First-principles data

- monoclinic indium(II) telluride (space group C2/m), using the InSe cell parameters: optB88-vdW calculated energy gap 0.2 eV [experiment: unstrained InTe (tetragonal TlSe-type, I4/mcm): band gap = 0.4 eV (77 K, scanning tunnelling spectroscopy)]
- rhombohedral ReSTe (space group R3m), (0001) biaxial strain, ε = -1%: r²SCAN+rVV10 calculated energy gap 0.0 eV
- orthorhombic YSc$_2$InN$_4$ (space group Pmm2): WC calculated energy gap 0.7 eV
- vacancy-ordered double perovskite rubidium hexabromostannate(IV): GW (G₀W₀@PBE) calculated energy gap 3.3 eV
- trigonal Ga$_2$AlP$_3$ (space group P3m1), +2.4% strain along the [1-100] axis, no transverse cell relaxation: LDA calculated energy gap 1.4 eV
- hexagonal ScGaO$_3$ (space group P6$_3$/mmc): vdW-DF2 calculated energy gap 2.2 eV
- trigonal ordered Ga$_{0.5}$Al$_{0.5}$As (space group P3m1), P3m1-type order, 33% pairs of dissimilar atoms: r²SCAN+D3(BJ) calculated energy gap 1.4 eV
- cubic CuCs$_{2}$AsI$_{6}$ (space group No. 225): HSE06 calculated energy gap 0.6 eV
- monoclinic Ga$_2$B$_3$N$_3$P$_2$ (space group Cm), under 5 GPa: PBE calculated energy gap 1.0 eV
- orthorhombic HfSn$_2$GeO$_8$ (space group Cmm2), +3% [100] uniaxial strain: r2SCAN calculated energy gap 2.5 eV
- hexagonal gadolinium sesquioxide (space group P-3m1), (0001) plane strained biaxially by +1%, remaining dimensions unchanged: PBEsol calculated energy gap 3.0 eV [experiment: unstrained Gd2O3 (Ia-3): band gap = 5.6 eV]
- 4H-SiC (space group P63mc): HSE06@PBE calculated energy gap 3.2 eV [experiment: band gap = 3.2 eV (4H, 298 K)]
- Ga2AlB2N5 (space group Imm2), -3.6% biaxial strain in the (001) plane: r2SCAN calculated energy gap 3.1 eV
- tetragonal Li$_4$Fe$_4$As$_3$Bi (space group P4mm), ferromagnetic (100) planes stacked antiferromagnetically: PBEsol calculated energy gap 0.0 eV
- SnBiBr (space group P3m1), at 1 GPa: LDA calculated energy gap 0.0 eV
- monoclinic Ta$_2$Mo$_2$S$_5$Se$_3$ (space group Pm), (001) biaxial strain, ε = -0.5%: PBE+D3(BJ) calculated energy gap 0.0 eV